First-principles data

Task: estimate the HISS result for the Al₂SSe₂ (100) surface (Imm2) (slab thickness = 11.4 Å).
Answer: computed smallest direct gap 3.820 eV

Q: What does r²SCAN+D4 give for Cs2TeI6 (Fm-3m)?
A: The computed widest gap near the Fermi level is 1.603 eV and the computed gap between filled and empty levels is 1.603 eV.
In the lab, it shows an optical gap of 1.59 eV (UV-vis reflectance).

Task: estimate the DFT-PBEsol result for a neutral Cs vacancy in CsMnCl3 (Pm-3m) (40-atom cell, from the pure elements).
Answer: formation energy 4.44 eV

Task: estimate the DFT (r2SCAN) result for a (100)-cut slab of In₄Cu₂Au (thickness: approx. 11 Å, indexing: ordered cell, substitution: Cd for outermost In).
Answer: work function 4.05 eV